Calculated properties

wurtzite CdS [P63mc]; DFT (PBE); volume: 26.0 Å³/atom [measured: volume 25.12 Å³/atom (diffraction)]
tetragonal Rb [#139]; r2SCAN meta-GGA; volume: 94.9 Å³/atom [measured: Rb (Im-3m): volume 87.10 Å³/atom (5 K, diffraction)]
rhombohedral B2PSb [#160], +1% biaxial strain in the (0001) plane; MACE-MPA-0+D3(BJ) (machine-learned potential); volume: 14.9 Å³/atom
tetragonal AlAs2B [#115], at 4 GPa; DFT (PBE); volume: 17.7 Å³/atom
CuPt [P-6m2]; BLYP; volume: 15.0 Å³/atom
trigonal ordered Si0.5Ge0.5 [#164], +3% biaxial strain in the (0001) plane; PET-OMat-S (machine-learned potential); volume: 23.1 Å³/atom
Ni2Ga3 [P-3m1], -1% biaxial strain in the (0001) plane; PET-OMAD-S (machine-learned potential); volume: 13.3 Å³/atom [measured: unstrained Ni2Ga3 (P-3m1): volume 13.89 Å³/atom (diffraction)]
CaC2-I [I4/mmm]; DFT (PBEsol); volume: 15.5 Å³/atom [measured: CaC2 (P-1): volume 16.32 Å³/atom (diffraction)]
tetragonal AsO8PY2 [#119]; DFT (PBEsol); volume: 12.5 Å³/atom
HfWTiC3 [P3m1]; PET-OMAD-S (machine-learned potential); volume: 10.7 Å³/atom
zinc-blende InP, +1% uniaxial strain along [111]; Vashishta (force field); volume: 25.4 Å³/atom [measured: unstrained InP (F-43m): volume 25.03 Å³/atom (diffraction)]
ThCr2Si2-type As2BaRh2; SCAN; volume: 21.1 Å³/atom